Simulation summary

We ran HSE06 on K2Ga2As2O7 (No. 166) and found that its calculated smallest valence-to-conduction band separation at the same k-point is 5.57 eV.
We ran HSE06 on the rubidium bismuth titanium oxide RbBiTi2O6 (No. 38) and found that its calculated smallest valence-to-conduction band separation at the same k-point is 4.45 eV.
We ran HSE06 on NaBa3S3Br (No. 160) and found that its calculated smallest valence-to-conduction band separation at the same k-point is 3.18 eV.
When the zinc beryllium sulfide Zn3BeS4 (No. 25) is calculated with HSE06, the calculated smallest valence-to-conduction band separation at the same k-point is 3.88 eV.
We ran HSE06 on silver bismuth selenide (No. 141) and found that its calculated smallest valence-to-conduction band separation at the same k-point is 0.39 eV.
We ran r²SCAN+rVV10 on thallium dihydrogen phosphate (No. 29) and found that its calculated smallest valence-to-conduction band separation at the same k-point is 4.04 eV.
We ran HSE06 on AgCuI2 (P-4m2) and found that its calculated smallest valence-to-conduction band separation at the same k-point is 2.43 eV.
When LaLuO3 (Pnma) is calculated with HSE06, the calculated smallest valence-to-conduction band separation at the same k-point is 6.36 eV. As measured, it has an optical gap of 5.6 eV (at an unstated temperature, on a single crystal).
We ran HSE06 on the sodium lithium arsenide NaLiAs2 (No. 14) and found that its calculated smallest valence-to-conduction band separation at the same k-point is 1.07 eV.
We ran HSE06 on LiAu2PS4 (No. 23) and found that its calculated smallest valence-to-conduction band separation at the same k-point is 1.99 eV.
When mercury(II) thiocyanate (No. 12) is calculated with HSE06, the calculated smallest valence-to-conduction band separation at the same k-point is 3.56 eV.
When Re2Se3S (No. 44) is calculated with HSE06, the calculated smallest valence-to-conduction band separation at the same k-point is 1.55 eV.